Calculated properties

[LDA] cubic BN, ε_biax = +2% in the (111) plane (remark: without LO-TO splitting): highest optical phonon frequency at Γ = 1064 cm^-1; vs experiment: unstrained BN (zinc blende (cubic), F-43m): highest zone-centre phonon 1056 cm⁻¹ (Raman scattering)
[LDA] hexagonal TiSiC2 (space group P63mc, hexagonal) (remark: without LO-TO splitting): highest optical phonon frequency at Γ = 804 cm^-1
[PBEsol] cubic NiSeTe (space group P213, cubic) (remark: without LO-TO splitting): highest optical phonon frequency at Γ = 204 cm^-1
[EAM (force field)] trigonal AgCu2Al3 (space group P-3m1, trigonal) (remark: without LO-TO splitting): highest optical phonon frequency at Γ = 272 cm^-1
[PET-MAD-S 1.6 (machine-learned potential)] tetragonal Ti6RuCu (space group I4/mmm, tetragonal) (remark: without LO-TO splitting): highest optical phonon frequency at Γ = 257 cm^-1
[PBEsol] tetragonal BaAl4 (space group I4/mmm, tetragonal), ε_biax = +0.75% in the (001) plane (remark: without LO-TO splitting): highest optical phonon frequency at Γ = 341 cm^-1
[PET-OMat-S (machine-learned potential)] Pb2MgSbAs (space group Cmc21) (remark: without LO-TO splitting): highest optical phonon frequency at Γ = 225 cm^-1
[PET-OMat-S (machine-learned potential)] tetragonal ZnSc2GeN4 (space group I-42m, tetragonal) (remark: without LO-TO splitting): highest optical phonon frequency at Γ = 677 cm^-1
[MACE-MPA-0 (machine-learned potential)] monoclinic Au2In (space group C2/m, monoclinic) (remark: without LO-TO splitting): highest optical phonon frequency at Γ = 136 cm^-1
[PET-OMat-S (machine-learned potential)] rhombohedral MgCrIn4Se8 (space group R3m, rhombohedral) (remark: without LO-TO splitting): highest optical phonon frequency at Γ = 244 cm^-1
[SevenNet-0 (machine-learned potential)] Cu7Cd (space group Fm-3m) (remark: without LO-TO splitting): highest optical phonon frequency at Γ = 245 cm^-1
[r2SCAN] YAlSi2 (space group P-3m1) (remark: without LO-TO splitting): highest optical phonon frequency at Γ = 396 cm^-1
[CHGNet 0.3.0 (machine-learned potential)] trigonal BaSnV2O8 (space group P-3m1, trigonal) (remark: without LO-TO splitting): highest optical phonon frequency at Γ = 894 cm^-1
[r2SCAN] tetragonal Mg2Hg3S4Se (space group I-4m2, tetragonal) (remark: without LO-TO splitting): highest optical phonon frequency at Γ = 353 cm^-1
[MACE-MPA-0 (machine-learned potential)] tetragonal Na3TaS4 (space group I-42m, tetragonal) (remark: without LO-TO splitting): highest optical phonon frequency at Γ = 419 cm^-1
[PBEsol] tetragonal CaNi2Al (space group P4/mmm, tetragonal) (remark: without LO-TO splitting): highest optical phonon frequency at Γ = 290 cm^-1